r2SCAN+rVV10 predicts that W₃Sn₂O₈ (space group #160) (without spin polarization) has an E_form of -1.91 eV per atom.
r2SCAN gives K₂Ni₂P₃O₁₂ (space group #19) an E_form of -1.95 eV per atom.
r2SCAN gives ZnCoB (space group #63) a mean atomic volume of 9.9 Å^3/atom.
r2SCAN gives BeFe₂YSi (space group #107) a bulk modulus of 115 GPa.
r2SCAN predicts that Bi₂O₇Se (space group #4) has a G-modulus of 26 GPa and an E of 66 GPa.
PBEsol+DMFT at 600 K, paramagnetic predicts that MnCaN₂ (space group #14) (double counting: following, bands: pbesol, kelvin: 600) has a DMFT gap in the paramagnetic phase of 0.0 eV, a DMFT mass renormalization of 1.60, a linear specific-heat coefficient γ (DMFT, per f.u.) of 13.1 mJ/(mol K²), a largest screened local moment along one axis from paramagnetic DMFT of 0.64 μB and a largest DMFT instantaneous local moment m_inst along the spin quantisation axis of 2.04 μB.
r2SCAN+rVV10 gives SnBiLaS₅ (space group #62) a calculated lowest direct bandgap of 0.85 eV.
r2SCAN gives YGe3N3 (space group P21/c) an E_form of -0.57 eV per atom.
r2SCAN predicts that MoGaCuO₅ (space group #29) has a density of 5.73 g/cm3, an energy above the convex hull of competing phases of 33 meV atom⁻¹ and a cohesion energy of 5.08 eV per atom.
r2SCAN+rVV10 predicts that SnTi₂O₅ (space group #14) has a density of 5.03 g/cm3, an energy above the convex hull of competing phases of 24 meV atom⁻¹ and a cohesion energy of 6.32 eV per atom.
r2SCAN gives Al₉Ga₆RuSc₁₆ (space group #225) a r2SCAN full-QHA average linear CTE at 300 K of 14.1 10⁻⁶/K and a r²SCAN fraction of the positive part of CTE(300 K) compensated by modes with γi < 0 of 0.00 %.
r2SCAN+rVV10 predicts that TaGaCo₂S₆ (space group #11) has a calculated lowest direct bandgap of 0.79 eV.
r2SCAN predicts that SnCo₂Sc (space group #139) (remark: the magnetic order is undecided) has a maximum magnetic moment on an individual atom of 1.31 μB, a spontaneous magnetization of 0.00 T, a magnitude of the spin polarization at the Fermi level of 0.00 % and an energy gain of the FM state over the most stable alternative spin configuration of -42 meV per magnetic atom. In the lab, SnCo2Sc (Fm-3m) shows a saturation moment per atom of 0.255 μB (at 4.2 or 5 K). In the lab, SnCo2Sc (Fm-3m) shows an ordered moment of 0.55 μB (for Co, magnetization at 5 K).
the learned potential PET-OMATPES, at its own relaxed structure and not DFT's gives V₂Hf₆Ge (space group #8) an equilibrium volume predicted by a machine-learned interatomic potential of 19.42 Å^3/atom, a MLFF-predicted E_form after MLFF relaxation of -0.167 eV per atom and an energy relative to competing phases from a machine-learning potential at its own optimized geometries of 76 meV atom⁻¹.
r2SCAN+U gives Cr₅Sc₅HgF₃₀ (space group #1) (remark: the magnetic order is undecided) a maximum magnetic moment on an individual atom of 2.40 μB, a spontaneous magnetization of 0.06 T and an energy gain of the FM state over the most stable alternative spin configuration of -3 meV per magnetic atom.
r2SCAN gives MnMo₂Hf (space group #166) a mean atomic volume of 16.6 Å^3/atom.